Calculated properties

ordered AlAs0.6Sb0.4(11-20) surface (#160), 8.3 Å thick; HSE06; VBM depth below vacuum 5.53 eV
Y-Fe-Ga compound Y2FeGa6 (#225), (111) surface plane, 4.9 Å thick; r2SCAN; surface energy σ 1.18 J m⁻²
Pb4GeTe5 (I4), (110) surface, 21.3 Å film; r2SCAN; EA 3.35 eV
vanadium gallium carbide V2GaC (#194); r2SCAN; a-axis length 2.917 Å; lattice constant c 12.79 Å; ρ_calc 6.471 g/cc; average nearest-neighbor distance 2.180 Å; minimum nearest-neighbour distance 2.010 Å [experiment: a = 2.93, c = 12.84 Å (MAX phase), density 6.39 g/cm³ (theoretical density from lattice parameters)]
Pt3Sb2 (Ibam), (110) surface, 11.1 Å film; HSE03; density of states N(E) averaged over approximately EF ± 0.2 eV 0.347 states/eV per atom
lithium barium ruthenium oxide LiBa3Ru2O9 (#164), neutral oxygen vacancy (next to 1 Ru), 30-atom simulation cell; r2SCAN; density of states N(E) averaged over approximately EF ± 0.4 eV 0.639 states/eV per atom
spinel Ni2GeO4, lead substitutional on germanium, 1 in every 4 substituted; LDA; M_tot per cell 15.94 Bohr magnetons; maximum local spin moment 1.518 Bohr magnetons
MgZn4Cd3S2Se2Te4 (P1); vdW-DF2 (remark: doubtful: it includes the strain energy of another functional's geometry); heat of formation -0.65 eV/atom
Yb-Sn compound Yb2Sn (#194); r2SCAN; a-axis length 5.279 Å; lattice constant c 6.976 Å [experiment: a = 5.371, c = 7.063 Å (diffraction)]
barium scandium gold selenide BaScAuSe3 (#11); PBEsol; heat of formation -1.43 eV/atom
NaLiTe (P4/nmm); HSE06; a-axis length 4.513 Å; lattice constant c 7.323 Å; ρ_calc 3.508 g/cc; average nearest-neighbor distance 2.913 Å; minimum nearest-neighbour distance 2.794 Å
Co-Fe-Ni compound Co4Fe3Ni (#187); PBEsol; total magnetic moment per atom 1.74 Bohr magnetons per atom
θ-CuAl2 (#140); PBEsol; density of states N(E) averaged over approximately EF ± 0.2 eV 0.343 states/eV per atom
magnesium molybdenum nitride MgMoN2 (#194), hafnium substitutional on magnesium, 1 in every 8 substituted; HSE06; theoretical maximum gap around the Fermi energy 0.927 eV; theoretical occupied-unoccupied gap 0.000 eV
ordered Cd0.25Zn0.75O (#6), neutral cadmium vacancy (site 1 of 2), 32-site supercell, all Δμ = 0 relative to the elemental phases; r2SCAN+D3(BJ) (remark: doubtful: it includes the strain energy of another functional's geometry); E_f 5.24 eV
rock-salt BaO (#225); PBEsol; a-axis length 5.490 Å [experiment: a = 5.54 Å (NaCl type)]